{"compound": "BeZn3Te4", "space_group": "P-43m", "system": "-1.5% biaxial strain parallel to (001)", "method": "r2SCAN", "crystal density [g/cm^3]": 5.584, "average nearest-neighbor distance ⟨dNN⟩ [Å]": 2.530, "shortest center-to-vertex distance in the Be coordination polyhedron [Å]": 2.473, "maximum distance from Be to its first-shell neighbors [Å]": 2.473, "(001) out-of-plane strain [%]": 1.498}
{"compound": "yttrium orthoaluminate (YAlO3)", "space_group": "P3m1", "system": "-1% biaxial strain parallel to (0001)", "method": "MACE-MPA-0 (machine-learned potential)", "V/N [Å3/atom]": 12.9, "experiment": "unstrained YAlO3 (P63/mmc): volume = 12.34 Å³/atom (diffraction)"}
{"compound": "CsK4H5", "space_group": "C2/m", "system": "-0.5% biaxial strain parallel to (001)", "method": "r2SCAN", "a [Å]": 13.56, "cell length b [Å]": 4.070, "unit cell dimension c [Å]": 10.14, "crystal density [g/cm^3]": 2.002, "average nearest-neighbor distance ⟨dNN⟩ [Å]": 2.793, "shortest center-to-vertex distance in the Cs coordination polyhedron [Å]": 3.048}
{"compound": "CoAuSn4", "space_group": "P4/mmm", "method": "PBEsol", "V/N [Å3/atom]": 21.8}
{"compound": "Na2LaBiS4", "space_group": "P2/m", "method": "HSE06", "V/N [Å3/atom]": 24.7}
{"compound": "Ca4PTe2Cl", "space_group": "I4/mmm", "method": "BLYP", "remark": "doubtful: it includes the strain energy of another functional's geometry", "heat of formation [eV/atom]": -1.75}
{"compound": "PbBrI", "space_group": "R-3m", "method": "LDA", "remark": "without LO-TO splitting", "highest phonon wavenumber at q = 0 (without LO–TO splitting) [1/cm]": 141}
{"compound": "MgZnO2", "space_group": "C2/m", "method": "PET-MAD-S 1.6 (machine-learned potential)", "directionally averaged lattice thermal conductivity κL at 300 K [W m⁻¹ K⁻¹]": 8.920, "direction-averaged lattice contribution to the thermal conductivity at 300 K with every element isotopically pure [W m⁻¹ K⁻¹]": 9.063}
{"compound": "ZrTiHf2O8", "space_group": "C222", "method": "r2SCAN", "calculated smallest valence-to-conduction band gap at the same k-point [eV]": 3.435}
{"compound": "AgPd", "space_group": "I41/amd", "method": "PBEsol", "D(E) averaged from about 0.2 eV below to about 0.2 eV above EF [states/eV per atom]": 0.383, "polarization-averaged intraband plasma energy [eV]": 4.668, "ab-plane unscreened plasma frequency [eV]": 4.812, "Drude plasma frequency for light polarized along c [eV]": 4.367, "(ρλ)_avg over directions [10⁻¹⁶ Ω m²]": 17.28, "ab-plane ρ × λ [10⁻¹⁶ Ω m²]": 16.77}
{"compound": "Sc2HfCu", "space_group": "P4/mmm", "system": "uniaxially strained by +0.5% along [001]", "method": "BEEF-vdW", "remark": "without LO-TO splitting", "highest phonon wavenumber at q = 0 (without LO–TO splitting) [1/cm]": 178}
{"compound": "K2NaNbSe4", "space_group": "I-42m", "method": "MS1", "effective mass of electrons [m₀]": 0.90}
{"compound": "Ba2CdIn2O6", "space_group": "C2/m", "method": "PBEsol+D3(BJ)", "heat of formation [eV/atom]": -1.75}
{"compound": "Cs3TaS2Se2", "space_group": "Fmm2", "method": "HSE06", "calculated electronic band gap [eV]": 3.42}
{"compound": "ScHfZn4", "space_group": "P4/mmm", "method": "PBEsol", "ρ(300 K) [micro-ohm cm]": 17.8}
{"compound": "Pb5Se4Te", "space_group": "R-3m", "system": "at 6 GPa", "method": "HSE06", "calculated smallest valence-to-conduction band gap at the same k-point [eV]": 0.483}
{"compound": "Ba2Sr3Pd", "space_group": "C2/m", "method": "WC", "V/N [Å3/atom]": 43.5}
{"compound": "Pb2SSe", "space_group": "I41/amd", "method": "r2SCAN", "remark": "without LO-TO splitting", "highest phonon wavenumber at q = 0 (without LO–TO splitting) [1/cm]": 175}
{"compound": "TiAg", "space_group": "Pmma", "method": "EAM (force field)", "lowest ω_opt(Γ) (< 0 if imaginary) [1/cm]": 65.45}
{"compound": "WMoCuAl9", "space_group": "P312", "method": "LDA", "D(E) averaged from about 0.4 eV below to about 0.4 eV above EF [states/eV per atom]": 0.473}
{"compound": "In2AuAg", "space_group": "Fm-3m", "system": "same cell size and shape as Mg2AuAg", "method": "LDA+SOC", "remark": "doubtful", "Fermi-surface average of vF [10⁵ m/s]": 9.346}
{"compound": "Pb4At5I3", "space_group": "Cm", "method": "r²SCAN+rVV10", "crystal density [g/cm^3]": 7.142, "average nearest-neighbor distance ⟨dNN⟩ [Å]": 3.270, "a [Å]": 29.88, "cell length b [Å]": 4.590, "unit cell dimension c [Å]": 7.942, "conventional-cell β [deg]": 105.3}
{"compound": "Cs3BrI2", "space_group": "P-3m1", "method": "HSE06", "V/N [Å3/atom]": 56.2}
{"compound": "Be2Si2PBi3", "space_group": "C2", "method": "HSE06", "mean bond length between the Bi site and its 4 nearest neighbours [Å]": 2.594}